Calculated properties

At the PBEsol level, wolframite indium orthotantalate(001) surface (P2/c, monoclinic) (5.2 Å thick) shows a calculated minimum direct band gap of 2.800 eV.
At the SevenNet-0 (machine-learned potential) level, I incorporated on the S sublattice (site 3 of 3) in La3AgSnS7 (P6_3, hexagonal) (substituted fraction x = 1/28) shows a substitution energy E_sub of 0.4 eV.
At the rVV10 level, NbSiSe (P4/nmm, tetragonal) (remark: without LO-TO splitting) shows an ω_max(Γ) of 433 1/cm.
According to HSE06, the neutral Ga vacancy (site 1 of 2) in In5Ga2PSb6 (Cm, monoclinic) (42-site supercell) has a calculated energy gap between occupied and unoccupied states of 0.000 eV.
At the PBEsol level, a neutral As-on-Ga antisite defect in GaAlAs2 (Cm, monoclinic) (40-site supercell) shows a mean density of states in a window of roughly ±0.4 eV centred on EF of 0.370 states/eV per atom.
According to r²SCAN, SrAu2SiSe4(100) surface (I222, orthorhombic) (9.8 Å thick) has an ionization potential (IP) of 5.4 eV.
According to PBEsol+DMFT, the (010) surface of CrCoP (Pnma) (3.5 Å film) has a largest screened d-shell local moment in the paramagnetic phase of 3.221 Bohr magnetons and a maximum equal-time d-shell moment of 3.531 Bohr magnetons.
At the HSE06 level, Nb incorporated on the Zr sublattice in AlB2-type zirconium boride (substituted fraction x = 1/8) shows a substitution energy E_sub of 0.9 eV.
At the HSE06 level, SrPd4Ag (F-43m, cubic) shows a ΔEf of -0.4 eV atom⁻¹.
At the r²SCAN level, Rb2TeCl2Br4 (I4/m, tetragonal) shows a calculated largest gap near EF of 2.255 eV and a calculated energy gap between occupied and unoccupied states of 2.255 eV.
At the HSE06 level, the (0001) surface of BeO (P63/m) (6.9 Å film) shows an ionization potential (IP) of 8.6 eV.
At the HSE06 level, A7 elemental antimony shows a volume of 31 A^3/atom. When it is measured, the volume is 29.99 Å³/atom (78 K, diffraction).
At the rVV10 level, vanadium incorporated on the Mo sublattice (site 1 of 3) in WMo3SSe7 (P3m1, trigonal) (substituted fraction x = 1/12) (remark: doubtful: the moment doesn't fit the electron count, so bands are partly filled on this k-mesh) shows a total spin moment per cell of 0.750 Bohr magnetons and a largest atomic spin magnetic moment of 0.299 Bohr magnetons.
According to PBEsol, Sn incorporated on the Sb sublattice (site 2 of 3) in Al6AsSb5 (C2, monoclinic) (substituted fraction x = 1/20) (remark: doubtful) has a substitution energy E_sub of 1.1 eV.
At the r²SCAN+SOC level, Li incorporated on the Cu sublattice in Zr2CuTe4 (I4_1/amd, tetragonal) (substituted fraction x = 1/4) shows a mean density of states in a window of roughly ±0.4 eV centred on EF of 0.480 states/eV per atom.
According to r²SCAN, HgTl(110) surface (Pm-3m, cubic) (10.6 Å thick) has a calculated bandgap energy of 0.0 eV.
According to SevenNet-0 (machine-learned potential), Sc3Pd2 (P4/mmm, tetragonal) (remark: without LO-TO splitting) has an ω_max(Γ) of 184 1/cm.
At the HSE06 level, the (010) surface of SrYAuSe3 (P21/m) (4.1 Å film) shows a calculated bandgap energy of 2.2 eV.
According to r²SCAN+D3(BJ), Ti5Nb4 (Fmmm, orthorhombic) has a calculated bandgap energy of 0.0 eV.
According to optB88-vdW, a neutral Na-on-Rb antisite defect in Rb2NaZrOF5 (I4mm, tetragonal) (30-site supercell) has a calculated largest gap near EF of 4.935 eV and a calculated energy gap between occupied and unoccupied states of 4.935 eV.
At the rVV10 level, Mo3VS5Se3 (P3m1, trigonal) shows a mean density of states in a window of roughly ±0.4 eV centred on EF of 0.150 states/eV per atom, a spin polarization P close to the Fermi level of -30.59 % and a largest atomic spin magnetic moment of 0.751 Bohr magnetons.
According to optB88-vdW, Ti4Ir3(10-10) surface (P6_3/m, hexagonal) (12.9 Å thick) has a mean density of states in a window of roughly ±0.2 eV centred on EF of 0.791 states/eV per atom.
At the r²SCAN level, Si substituting for P (site 2 of 4) in InAl7P4As4 (Pm) (1 in 16) shows a substitution energy E_sub of 2.8 eV.
According to SOGGA, ZrCuAl (P-6m2, hexagonal) has a mean density of states in a window of roughly ±0.4 eV centred on EF of 0.613 states/eV per atom.
According to PBEsol, Zn substituting for Al in La2PtAl3 (R-3m) (1 in 12) has a mean density of states in a window of roughly ±0.4 eV centred on EF of 0.582 states/eV per atom.
According to MACE-MPA-0 (machine-learned potential), Cd incorporated on the Pt sublattice in Pt2B (P6_3/mmc, hexagonal) (substituted fraction x = 1/16) has a substitution energy E_sub of 0.3 eV.
At the r²SCAN level, a neutral Pd-on-Al antisite in YPd2Al3 (P6/mmm) (54-atom cell) shows a mean outward relaxation of the nearest neighbours around the defect of 0.016 Å and a maximum host-atom displacement Δr_max of 0.137 Å.
At the HISS level, Pb3S2Se(010) surface (Immm, orthorhombic) (12.0 Å thick) shows a calculated bandgap energy of 2.0 eV.
At the PBEsol level, Mg4Zn2CoNiF16 (P-1) shows a volume of 11 A^3/atom.
According to r²SCAN, the neutral La vacancy (site 1 of 2) in Ca3La3Pd4 (C2, monoclinic) (30-atom supercell, referenced to the pure elements) has a defect formation energy of 2.4 eV.
According to vdW-DF-cx, a 2D sheet of InGaS2 (P6_3mc, hexagonal) (number of layers: 3) has an electron band mass of 0.20 m₀.
At the MS-PBEl level, the neutral Pd vacancy in PdGaO2 (P6_3/mmc, hexagonal) (32-site supercell) shows a mean density of states in a window of roughly ±0.4 eV centred on EF of 0.244 states/eV per atom.